Simulation summary

compound; space group; system; observed; functional; remark; result
InNaO; P4/mmm, tetragonal; -; -; PBEsol; -; "theoretical density 5.125 g/cm3; average nearest-neighbor distance 2.271 Å; lattice constant a 3.349 Å; cell length c 4.445 Å; average distance from the Na site to its 2 nearest neighbors 2.368 Å"
GeZrO₄; P4/nbm, tetragonal; -; -; MACE-MPA-0 (machine-learned potential); -; lowest optical-branch frequency at the BZ center (negative for an imaginary mode) 140.8 cm-1
In₂O₃; R3̄, rhombohedral; -; In2O3 (Ia-3): formation enthalpy = -930.9 kJ/mol, or -1.93 eV/atom (298 K); PBE; -; formation energy -1.48 eV per atom
TiSi; Cmmm, orthorhombic; -; -; PBEsol; -; cell volume per atom 14.1 Å^3/atom
GeSn₃S₇Te; R3m, rhombohedral; -; -; SevenNet-0 (machine-learned potential); -; bulk modulus K 34 GPa
Mg₄Sn₂SiGeO₁₂; R3, rhombohedral; -; -; MACE-MPA-0 (machine-learned potential); -; formation energy -2.33 eV per atom
ordered AlTe₀.₅Se₀.₅; R3m, rhombohedral; -; -; MACE-MPA-0+D3(BJ) (machine-learned potential); -; formation energy -0.45 eV per atom
Si₂N₂O; Cmc2₁, orthorhombic; under uniaxial strain of +2% in the [100] direction; -; PBE; without LO-TO splitting; highest-frequency Γ mode without LO–TO splitting 1011 cm-1
Ca₂TiTaO₆; I4/m, tetragonal; -; -; PBE; -; formation energy -3.07 eV per atom
TaNb₂W₃; P1, triclinic; -; -; PBEsol; -; "density of states within about 0.4 eV of the Fermi energy 0.677 states/eV per atom; energy difference ΔE with respect to the Amm2 ordered configuration -3.191 meV per atom"
Sc2LaAlO6; R3; -; -; SevenNet-0 (machine-learned potential); without LO-TO splitting; highest-frequency Γ mode without LO–TO splitting 658 cm-1
Fe₂TlP; Pnma, orthorhombic; -; -; PBE; -; "lattice constant a 6.529 Å; lattice constant b 6.311 Å; cell length c 5.889 Å"
NiZnInBi; P3m1, trigonal; biaxial ε∥ = +1.5%, (0001) plane; -; PET-MAD-S 1.6 (machine-learned potential); -; "energy relative to the unstrained structure 3.555 meV per atom; ⟨σ∥⟩ (tension positive) 1.818 GPa"
K₃NaTe₂O₆; P3̄, trigonal; -; -; PBE; -; harmonic average of the effective mass of holes over crystal directions 2.048 m₀
Cu7Zn; P2/m; -; -; MACE-MPA-0 (machine-learned potential); -; formation energy -0.02 eV per atom
Ti₂Ni₂GeSi; P2₁/m, monoclinic; under biaxial strain of +1% in the (010) plane, other dimensions fixed; -; SCAN; doubtful: the average over energy may be far from the value at the Fermi level itself, and can even change the other way; density of states within about 0.4 eV of the Fermi energy 0.498 states/eV per atom
B1 InAs; -; biaxial ε∥ = +0.8%, (111) plane; unstrained InAs (F-43m): volume = 27.79 Å³/atom (diffraction); LDA; -; cell volume per atom 22.0 Å^3/atom
PbAgOF; P4/nmm, tetragonal; -; -; SevenNet-l3i5 (machine-learned potential); -; formation energy -1.00 eV per atom
Mn₃Co₃B₄O₁₂; R3, rhombohedral; -; -; PBE+U; -; "lattice constant a 8.366 Å; cell length c 12.57 Å"
Li₂YInO₄; I4̄m2, tetragonal; -; -; PBEsol; -; calculated energy band gap 2.61 eV
La₄Zr₃O₁₂; R3̄, rhombohedral; -; -; MACE-MPA-0 (machine-learned potential); -; "elastic stiffness coefficient c44 70.78 GPa; νH 0.288; aggregate compressional wave velocity VP 5.964 km s⁻¹; polycrystalline transverse sound velocity 3.252 km s⁻¹; Debye temperature from elastic wave velocities 447.0 K"
ordered AlSe₀.₆₂₅S₀.₃₇₅; P3m1, trigonal; -; -; r²SCAN+D3(BJ); -; CBM effective mass 0.55 m₀
NiMo₃; P2/m, monoclinic; -; -; PBE; -; calculated energy band gap 0.00 eV
Lu₃InN₄; C2/m, monoclinic; C2/m-ordered, unlike-pair fraction 42%; -; PBEsol; -; cell volume per atom 13.0 Å^3/atom
Co2SeO4F2; C2/c; -; -; PBE+U; -; "lattice constant a 15.34 Å; lattice constant b 5.372 Å; cell length c 9.200 Å; angle between the a and c axes of the conventional cell 126.7 deg"
ZnSiN₂; R3̄m, rhombohedral; biaxial ε∥ = -2%, (0001) plane; -; PBE; without LO-TO splitting; highest-frequency Γ mode without LO–TO splitting 734 cm-1
Ru3Pt; Pmm2; -; -; PBEsol; -; calculated energy band gap 0.00 eV
ordered Ga₀.₂₅In₀.₇₅N; P4̄3m, cubic; -; -; PBEsol+D3(BJ); -; lowest optical-branch frequency at the BZ center (negative for an imaginary mode) 115.1 cm-1
Na₄Mn₃FeO₈; P2/m, monoclinic; -; -; r2SCAN; -; largest atomic spin magnetic moment 4.080 μB
chalcopyrite CuGaSe2; I-42d; +3% biaxial strain in the (001) plane; -; PET-OMAD-S+D3(BJ) (machine-learned potential); -; "energy relative to the unstrained structure 8.431 meV per atom; ⟨σ∥⟩ (tension positive) 2.092 GPa"
Rb2MoO4; C2/m; +2% uniaxial strain along [100]; unstrained Rb2MoO4 (I, monoclinic, C2/m): density = 3.877 g/cm³ (X-ray powder diffraction); PBE; -; "lattice constant a 13.26 Å; lattice constant b 6.346 Å; cell length c 7.998 Å; theoretical density 3.647 g/cm3; average nearest-neighbor distance 2.097 Å; shortest O nearest-neighbour distance 1.783 Å"
Mg₇PbSe₆Te₂; Amm2, orthorhombic; under uniaxial strain of +1.2% in the [001] direction; -; PBE+D3(BJ); -; cell volume per atom 29.7 Å^3/atom